Calculated properties

Q: What does DFT (r2SCAN) give for Sr2YPdO6 (Fm-3m)?
A: The total magnetic moment per atom is 0.10 Bohr magnetons per atom.

Task: estimate the DFT (r2SCAN) result for Ti5Rh4Pt (#123).
Answer: total magnetic moment per atom 0.00 Bohr magnetons per atom

Q: What does r2SCAN+U+rVV10 give for CsMnCl3 (Pm-3m)?
A: The total magnetic moment per atom is 0.00 Bohr magnetons per atom.

Task: estimate the DFT (r2SCAN) result for Sc4MnRh5 (P4/mmm).
Answer: total magnetic moment per atom 0.46 Bohr magnetons per atom

Q: What does r2SCAN+U+rVV10 give for CrOBr2 (#71)?
A: The total magnetic moment per atom is 0.50 Bohr magnetons per atom.

Task: estimate the DFT (r2SCAN) result for Mo2Co3Rh3 (#187).
Answer: total magnetic moment per atom 0.00 Bohr magnetons per atom

Q: What does r2SCAN+rVV10 give for Ba8NiRh2 (#12)?
A: The total magnetic moment per atom is 0.04 Bohr magnetons per atom.

Task: estimate the DFT (r2SCAN) result for CrRuRh2 (#25).
Answer: total magnetic moment per atom 0.00 Bohr magnetons per atom

Task: estimate the r2SCAN+U result for ZnIn2CrO6 (#1).
Answer: total magnetic moment per atom 0.20 Bohr magnetons per atom

Q: What does r2SCAN+U give for Sr3Cr2O8 (#1)?
A: The total magnetic moment per atom is 0.15 Bohr magnetons per atom.
In experiments on Sr3Cr2O8 (monoclinic, orbitally ordered, C2/c), the saturation moment per atom is 0.1515 μB (single crystal, in a saturating field, 1.5 K, pulsed high-field magnetisation).

Q: What does r2SCAN+U give for CeMn2UO8 (#82)?
A: The total magnetic moment per atom is 0.67 Bohr magnetons per atom.

Task: estimate the r2SCAN+rVV10 result for Fr4AmO4 (#12).
Answer: total magnetic moment per atom 0.56 Bohr magnetons per atom